compound & symmetry & theory & remark & result & observed \\
\hline
Cs2CdGe3S8 & P212121 & DFT-HSE06 & - & cell parameter a 7.536 Å; cell parameter along the b axis 13.592 Å; c-axis length 17.219 Å & a = 7.419, b = 12.51, c = 17.084 Å (293 K, diffraction, on the paper's own axes) \\
B2 NiGa & Pm-3m & HSEsol & - & cell parameter a 2.854 Å & a = 2.88 Å (CsCl type) \\
CsCl-type HfRu & - & DFT-HSE06 & - & cell parameter a 3.230 Å & a = 3.225 Å (diffraction) \\
orthorhombic NdFeO3 & - & RPBE & - & cell parameter a 5.755 Å; cell parameter along the b axis 7.877 Å; c-axis length 5.508 Å & a = 3.87 Å (perovskite, cubic or pseudocubic cell, on the paper's own axes) \\
SrSn2Se4 & Fdd2 & r2SCAN+D3 & it relaxed far from the starting structure & cell parameter a 21.120 Å; cell parameter along the b axis 21.066 Å; c-axis length 15.118 Å & a = 21.892, b = 21.893, c = 13.547 Å (293 K, diffraction, on the paper's own axes) \\
polydymite (Ni3S4) & - & HSEsol & - & cell parameter a 9.456 Å & a = 9.476 Å (spinel) \\
Cs2HgSe2 & Pbam & DFT-PBE & - & cell parameter a 8.454 Å; cell parameter along the b axis 10.617 Å; c-axis length 4.867 Å & a = 8.185, b = 10.33, c = 4.711 Å (100 K, diffraction, on the paper's own axes) \\
La2Hf2O7 pyrochlore & - & RPBE & - & cell parameter a 10.916 Å & a = 10.77 Å (pyrochlore) \\
ErPdBi & F-43m & SCAN & - & cell parameter a 6.588 Å & a = 6.595 Å (300 K, powder X-ray diffraction) \\
Zr3Al & Pm-3m & optB86b-vdW & - & cell parameter a 4.352 Å & a = 4.372 Å (Cu3Au type) \\
delafossite CuAlO2 & R-3m & DFT-r2SCAN & - & cell parameter a 2.845 Å; c-axis length 16.943 Å & a = 2.857, c = 16.939 Å (delafossite) \\
RbCaF3 & Pm-3m & DFT-PBEsol & - & cell parameter a 4.437 Å & a = 4.45 Å (cubic perovskite) \\